Simulation summary

We ran r2SCAN meta-GGA on MgCdSe2 (magnesium cadmium selenide) in R3m and found that its calculated band gap is 1.85 eV.
We ran PBE0+SOC on LiInTe2 (lithium indium telluride) in P-3m1 (under an applied pressure of 2 GPa) and found that its calculated band gap is 1.20 eV. In experiments on LiInTe2 (chalcopyrite, I-42d) at ambient pressure, the band gap is 1.46 eV.
When Zn2SSe in Pmn21 is calculated with r2SCANh, the calculated band gap is 2.78 eV.
When MgSnO3 (magnesium tin oxide) in R3c is calculated with TM, the calculated band gap is 2.54 eV. In experiments on MgSnO3 (phase not stated), the optical gap is 3.38 eV (film, direct allowed, spray-deposited from 1:1 Mg:Sn solution, annealed at 500 C, Tauc plot).
We ran HSE06 hybrid DFT on NbRu2Ge (niobium ruthenium germanide) in Fm-3m and found that its calculated band gap is 0.00 eV.
When VMo2S3Se3 in P3m1 is calculated with TASK, the calculated band gap is 0.00 eV.
When InGa3Sb4 (indium gallium antimonide) in Amm2 is calculated with DFT (PBEsol), the calculated band gap is 0.00 eV. As measured, Ga0.75In0.25Sb (alloy, F-43m) has a band gap of 0.5 eV (polycrystal, 300 K, electrical and optical).
We ran r2SCAN+D4 on BeCu2SiS4 in I-42m (+3% biaxial strain in the (100) plane) and found that its calculated band gap is 1.76 eV.
When InSCl in P21/m is calculated with r2SCAN+D3(BJ), the calculated band gap is 2.48 eV.
When SrMgAgSn2 intermetallic in I-4m2 ([001] axis strained uniaxially by +3%) is calculated with r2SCAN meta-GGA, the calculated band gap is 0.00 eV.
We ran r2SCAN meta-GGA on B5P2As2Sb in Imm2 and found that its calculated band gap is 0.69 eV.
When B2AsSb in R3m (+2.4% biaxial strain in (0001), no Poisson relaxation) is calculated with HSE06 hybrid DFT, the calculated band gap is 1.39 eV.
We ran HSE06 hybrid DFT on Al in Fm-3m (sheared by +3.38% between the [001] and [110] axes) and found that its calculated band gap is 0.00 eV. In the lab, unstrained Al (Fm-3m) shows a band gap of 0 eV (a metal, no gap).
When MgZn2WN4 (magnesium zinc tungsten nitride) in I-42m is calculated with B1WC, the calculated band gap is 3.52 eV.
We ran TASK on Sr2AuP (strontium gold phosphide) in R3m and found that its calculated band gap is 1.17 eV.
We ran HSE06 hybrid DFT on MnP-type NiSi in Pnma (ε = +2.25% along [010], all other strain components zero) and found that its calculated band gap is 0.00 eV. Measurements on unstrained NiSi (Pnma) find a band gap of 0 eV (a metal, no gap).